First-principles data

compound & space group & theory & calculated band gap [eV] & experimental value \\
\hline
RbMgAlH6 & Imma & HSE06 & 4.20 & - \\
RbTiP2O7 & P21/c & HSE06 & 3.11 & - \\
BaZrSeS2 & P4/mmm & HSE06 & 1.03 & - \\
Sr$_2$Cu$_3$ZnAl$_4$ & P$\bar{4}$m2 & r2SCAN & 0.00 & - \\
Rb$_2$CaCe$_2$S$_6$ & C2/m & HSE06 & 2.47 & - \\
Hf$_3$Ni$_4$Bi$_4$ & I$\bar{4}$2m & HSE06 & 0.56 & - \\
mullite-type Bi$_2$Ga$_4$O$_9$ & - & HSE06 & 4.24 & band gap 2.75 eV (powder) \\
AgCrZrS$_4$ & Cm & HSE06 & 1.51 & - \\
Fr$_2$Rb$_3$F$_6$ & C2/m & HSE06 & 0.00 & - \\
KTlZnCl$_4$ & P2$_1$/m & HSE06 & 5.35 & - \\
MgGaAlS$_4$ & I$\bar{4}$ & HSE06 & 4.23 & - \\
C$_{20}$H$_{20}$Cl$_2$MnN$_4$O$_2$ & P$\bar{1}$ & HSE06 & 2.76 & - \\
Ca$_2$Zn & I4/mcm & r2SCAN & 0.00 & - \\
SrSnN$_2$ & I$\bar{4}$2d & HSE06 & 2.18 & - \\
La$_6$RuTe$_5$ & C2/m & HSE06 & 0.00 & - \\
C$_{18}$H$_{14}$Cl$_2$PdS$_2$ & P$\bar{1}$ & HSE06 & 3.37 & - \\
PdSn$_4$As$_2$ & C2/m & r2SCAN+rVV10 & 0.00 & - \\
LaCuSeS & P2$_1$/c & HSE06 & 1.64 & - \\
La$_{12}$Fe$_2$In$_3$ & I4/mmm & r2SCAN & 0.00 & - \\
Sc$_4$NiIr$_2$Zn & R$\bar{3}$m & r2SCAN & 0.00 & - \\
ZnNiSi$_2$O$_6$ & C2/c & HSE06 & 5.29 & - \\
ordered AgAlTe$_{1.5}$S$_{0.5}$ & C2 & GW (G₀W₀@r2SCAN) & 2.44 & - \\
Li3MnPdO6 & C2 & HSE06 & 0.16 & - \\
Ba$_2$Bi$_2$Si$_4$O$_{13}$ & C2/c & HSE06 & 5.23 & - \\